{"compound": "Cd4SSeTe2", "space_group": "P3m1", "method": "PET-OMAD-S (machine-learned potential)", "average volume per atom [Å^3/atom]": 30.2}
{"compound": "PdAgO2", "space_group": "P63/mmc", "method": "r2SCAN+rVV10", "density of states N(E) averaged over approximately E_F ± 0.2 eV [states/eV per atom]": 0.729}
{"compound": "Mg2Zn3CdSe6", "space_group": "P1", "method": "HSE06", "calculated band gap E_g [eV]": 2.73}
{"compound": "InGa3N3Sb", "space_group": "P3m1", "method": "r2SCAN+SOC", "average volume per atom [Å^3/atom]": 16.9}
{"compound": "Rb2BaThS4", "space_group": "P2/m", "system": "on the lattice of Rb2BaThSe4", "method": "PBEsol", "lowest Γ-point phonon frequency excluding acoustic modes (imaginary reported as negative) [cm^-1]": 24.48, "average electronic part of the relative permittivity": 4.339, "n_∞ (orientational average)": 2.083}
{"compound": "Re₄S₃Se₅", "space_group": "P3m1", "system": "on the lattice of W4S3Se5", "method": "r2SCAN+D3(BJ)", "remark": "without LO-TO splitting", "highest-frequency Γ mode without LO–TO splitting [cm^-1]": 359}
{"compound": "GaAl₃P₂Bi₂", "space_group": "R3m", "system": "-0.75% biaxial strain in the (0001) plane", "method": "r2SCAN", "average volume per atom [Å^3/atom]": 25.6}
{"compound": "KBa₂O₆At", "space_group": "R-3", "method": "LAK", "harmonic average of the effective mass of holes over crystal directions [mₑ]": 2.281}
{"compound": "scheelite-type YVO₄", "method": "LDA", "calculated band gap E_g [eV]": 2.73, "experimental value": "YVO4 (I41/amd): optical gap 3.78 eV (at an unstated temperature, by optical absorption, on a single crystal)"}
{"compound": "Ti₅TaIr₂", "space_group": "P-4m2", "method": "AM05", "remark": "doubtful: it includes the strain energy of another functional's geometry", "ΔE_f [eV/atom]": -0.56}
{"compound": "LaPtGa₃", "space_group": "I4mm", "method": "HSE06", "density of states N(E) averaged over approximately E_F ± 0.2 eV [states/eV per atom]": 0.346}
{"compound": "Ni₃PdC", "space_group": "Pm-3m", "method": "HSE06", "average volume per atom [Å^3/atom]": 10.6}
{"compound": "Tl₃AsSe₃", "space_group": "R3m", "system": "at 1 GPa", "method": "HSE03", "calculated band gap E_g [eV]": 0.97, "experimental value": "Tl3AsSe3 (R3m) at ambient pressure: band gap 1.3 eV"}
{"compound": "Mg₂La₃In", "space_group": "P4/mmm", "method": "r2SCAN+rVV10", "average volume per atom [Å^3/atom]": 31.0}
{"compound": "Zr₃InC", "space_group": "Pm-3m", "method": "PET-MAD-S 1.6 (machine-learned potential)", "K_0 [GPa]": 128}
{"compound": "TiMoN", "space_group": "P4/mmm", "method": "PBEsol", "K_0 [GPa]": 276}
{"compound": "In₄GaP₂Sb₃", "space_group": "R3m", "system": "+2.4% biaxial strain in the (0001) plane", "method": "vdW-DF-cx", "strain-induced change in total energy [meV/atom]": 10.51, "average in-plane stress (tensile positive) [GPa]": 2.195}
{"compound": "Ba₂ZrPbO₆", "space_group": "Fm-3m", "system": "+1% uniaxial strain along [111], other dimensions held", "method": "PBEsol", "low-frequency dielectric constant": 55.6}
{"compound": "La₂Lu₂S₄TeSe", "space_group": "C2", "method": "HISS", "remark": "doubtful: the cell and its end members may not have kept one structure", "ΔH_mix relative to Lu₄S₄TeSe (C2/m) and La₄S₄TeSe (C2/m) [meV/atom]": 28.67}
{"compound": "Ga₂PSb", "space_group": "P3m1", "system": "-1% uniaxial strain along [1-100]", "method": "PBEsol", "density of states N(E) averaged over approximately E_F ± 0.2 eV [states/eV per atom]": 0.056, "strain-induced change in total energy [meV/atom]": 0.737, "uniaxial tensile stress (negative in compression) [GPa]": -0.967}
{"compound": "K2Pt3Te4", "space_group": "Fmmm", "method": "PBEsol", "average volume per atom [Å^3/atom]": 29.3}
{"compound": "Zr₂S₂SeTe", "space_group": "P3m1", "system": "+1% biaxial strain in the (0001) plane", "method": "r2SCAN+D3(BJ)", "density of states N(E) averaged over approximately E_F ± 0.2 eV [states/eV per atom]": 0.224, "strain-induced change in total energy [meV/atom]": 1.677, "average in-plane stress (tensile positive) [GPa]": 1.199}
{"compound": "La₂PbTiO₆", "space_group": "R-3", "method": "PBEsol", "ΔE_f [eV/atom]": -2.90}
{"compound": "rocksalt TaC", "space_group": "Fm-3m", "system": "-0.5% biaxial strain in the (110) plane", "method": "PET-OMat-S (machine-learned potential)", "average volume per atom [Å^3/atom]": 11.2, "experimental value": "unstrained TaC (Fm-3m): volume 11.04 Å³/atom (diffraction)"}